Simulation summary

Crystal & Symmetry & Case & Method & Result & measured \\
\hline
MoSTe & P-3m1, no. 164 & Sb-on-Te substitution (Sb_Te), 1/8 substitution & PBE+D3(BJ) & lattice parameter a 3.321 angstrom; cell parameter along the c axis 12.83 angstrom; mean dopant-site bond length (CN = 3) 2.771 angstrom; ΔV_atom/V_atom -0.667 % & - \\
ordered Si0.5Ge0.25Sn0.25 & P3m1, no. 156 & Sb-on-Sn substitution (Sb_Sn), 1/9 substitution & GGA-PBEsol & lattice parameter a 4.071 angstrom; cell parameter along the c axis 6.720 angstrom; mean dopant-site bond length (CN = 4) 2.603 angstrom; ΔV_atom/V_atom 0.209 % & - \\
PtBiSb & R3, no. 146 & Si-on-Sb substitution (Si_Sb) (site 2 of 2), 1/8 substitution & GGA-PBEsol & lattice parameter a 9.230 angstrom; cell parameter along the c axis 11.46 angstrom; mean dopant-site bond length (CN = 4) 2.537 angstrom; ΔV_atom/V_atom -1.610 % & - \\
Ba2LaTaO6 & C2/m, no. 12 & - & GGA-PBE & lattice parameter a 10.61 angstrom; b-axis lattice constant 6.144 angstrom; cell parameter along the c axis 6.208 angstrom; ρ 6.925 g cm⁻³; ⟨d_NN⟩ 2.200 angstrom; lattice angle β of the conventional cell 125.1 deg & - \\
InGa2As2Bi & P3m1, no. 156 & Sn-on-Bi substitution (Sn_Bi), 1/4 substitution & GGA-PBE & lattice parameter a 4.252 angstrom; cell parameter along the c axis 10.88 angstrom; mean dopant-site bond length (CN = 4) 2.755 angstrom; ΔV_atom/V_atom -1.496 % & - \\
CdZrO3 & R3c, no. 161 & - & GGA-PBEsol & lattice parameter a 5.552 angstrom; cell parameter along the c axis 14.50 angstrom & - \\
Zr2SSe2Te & P3m1 & - & r2SCAN+D3(BJ) & lattice parameter a 3.714 angstrom; cell parameter along the c axis 26.30 angstrom & - \\
CdZrNi2In & Cmmm, no. 65 & - & GGA-PBEsol & lattice parameter a 9.520 angstrom; b-axis lattice constant 9.849 angstrom; cell parameter along the c axis 3.542 angstrom; ρ 8.716 g cm⁻³; ⟨d_NN⟩ 2.572 angstrom; average bond length from Cd to its 6 closest atoms 2.716 angstrom & - \\
ordered GaAs0.5Sb0.5 & R3m, no. 160 & - & r²SCAN & lattice parameter a 4.179 angstrom; cell parameter along the c axis 40.93 angstrom & - \\
BAs & - & C-on-As substitution (C_As) in a sheet, 1/16 substitution & GGA-PBEsol & lattice parameter a 3.321 angstrom; thickness excluding van der Waals radii 0.000 angstrom; mean dopant-site bond length (CN = 3) 1.551 angstrom; areal strain based on area per atom -2.433 % & - \\
Mg2SnO4 & Pbam & - & GGA-PBEsol & lattice parameter a 5.167 angstrom; b-axis lattice constant 9.826 angstrom; cell parameter along the c axis 3.076 angstrom; ρ 4.919 g cm⁻³; ⟨d_NN⟩ 2.035 angstrom; smallest interatomic separation 2.007 angstrom & Mg2SnO4 (Fd-3m): density 4.74 g/cm³ \\
Ti & Fm-3m, no. 225 & - & GGA-PBE & lattice parameter a 4.109 angstrom & Ti (fcc, Fm-3m): a = 4.116 Å (film, nanostructure, nanocrystalline, ECR plasma sputtered on NaCl, X-ray and electron diffraction) \\
GaAl3N4 & Cm & - & GGA-PBEsol & lattice parameter a 11.46 angstrom; b-axis lattice constant 3.131 angstrom; cell parameter along the c axis 5.420 angstrom; ρ 4.007 g cm⁻³; ⟨d_NN⟩ 1.898 angstrom; lattice angle β of the conventional cell 118.2 deg & - \\
Ti5NbN6 & P-3m1, no. 164 & Hf-on-Nb substitution (Hf_Nb), 1/4 substitution & r²SCAN & lattice parameter a 3.017 angstrom; cell parameter along the c axis 14.86 angstrom; mean dopant-site bond length (CN = 6) 2.195 angstrom; ΔV_atom/V_atom 0.400 % & - \\
WMoP2As2 & P1 & - & GGA-PBEsol & lattice parameter a 3.194 angstrom; b-axis lattice constant 5.128 angstrom; cell parameter along the c axis 5.933 angstrom; ρ 8.722 g cm⁻³; ⟨d_NN⟩ 2.354 angstrom; average bond length from W to its 7 closest atoms 2.530 angstrom & - \\
rock-salt BaO & - & Ca-on-Ba substitution (Ca_Ba), 1/16 substitution & GGA-PBE & lattice parameter a 5.532 angstrom; mean dopant-site bond length (CN = 6) 2.608 angstrom; ΔV_atom/V_atom -2.150 % & - \\
Zn4SSeTe2 & Amm2 & - & GGA-PBE & lattice parameter a 4.171 angstrom; b-axis lattice constant 8.343 angstrom; cell parameter along the c axis 11.74 angstrom & - \\
WMoC & P3m1, no. 156 & - & GGA-PBEsol & lattice parameter a 3.031 angstrom; cell parameter along the c axis 4.634 angstrom; ρ 13.14 g cm⁻³; ⟨d_NN⟩ 2.105 angstrom; smallest interatomic separation 2.105 angstrom & - \\
ThCr2Si2-type BaRh2As2 & I4/mmm, no. 139 & - & GGA-PBEsol & lattice parameter a 4.026 angstrom; cell parameter along the c axis 12.82 angstrom & a = 4.056, c = 12.797 Å (tetragonal ThCr2Si2 type, 293 K, single crystal X-ray diffraction) \\
Na2Cu2TeO6 & C2/m, no. 12 & P-on-O substitution (P_O) (4-fold site), 1/24 substitution & r²SCAN & lattice parameter a 5.863 angstrom; b-axis lattice constant 8.713 angstrom; cell parameter along the c axis 6.039 angstrom; mean dopant-site bond length (CN = 2) 2.225 angstrom; ΔV_atom/V_atom 3.783 % & - \\
Hf2Zr3N5 & Immm & - & GGA-PBEsol & lattice parameter a 3.200 angstrom; b-axis lattice constant 4.529 angstrom; cell parameter along the c axis 16.03 angstrom; ρ 10.02 g cm⁻³; ⟨d_NN⟩ 2.243 angstrom; average bond length from Hf to its 6 closest atoms 2.244 angstrom & - \\
La2MnFeSn2 & P-4m2, no. 115 & - & GGA-PBE & lattice parameter a 4.630 angstrom; cell parameter along the c axis 7.161 angstrom; ρ 6.771 g cm⁻³; ⟨d_NN⟩ 2.899 angstrom; average bond length from Fe to its 4 closest atoms 2.754 angstrom & - \\
InAl2As2Sb & Imm2, no. 44 & - & GGA-PBEsol & lattice parameter a 4.208 angstrom; b-axis lattice constant 4.232 angstrom; cell parameter along the c axis 17.82 angstrom; ρ 4.609 g cm⁻³; ⟨d_NN⟩ 2.539 angstrom; smallest interatomic separation 2.487 angstrom & - \\
PdPb2 & I4/mcm, no. 140 & Ag-on-Pd substitution (Ag_Pd), 1/8 substitution & GGA-PBE & lattice parameter a 7.062 angstrom; cell parameter along the c axis 5.932 angstrom; mean dopant-site bond length (CN = 10) 3.067 angstrom; ΔV_atom/V_atom 1.335 % & - \\